First-principles data

orthorhombic titanium boride (TiB) in Pnma, #62 by r²SCAN -> average volume per atom 10.6 Å3/atom [measured: volume = 10.67 Å³/atom (diffraction)]
tetragonal spinel CoMn2O4 by r2SCAN+U -> formation energy per atom -1.84 eV atom⁻¹
tetragonal Ta2Mo3 intermetallic in I4/mmm, #139 by the RPA on the bulk modulus (on r2SCAN's orbitals) -> bulk modulus K calculated within the RPA 246 GPa
γ-CuI by diffusion Monte Carlo on cohesion (with LDA's fixed nodes) -> DMC atomization energy per atom 2.52 eV atom⁻¹ [measured: cohesive energy = 124.6 kcal/mol (298 K)]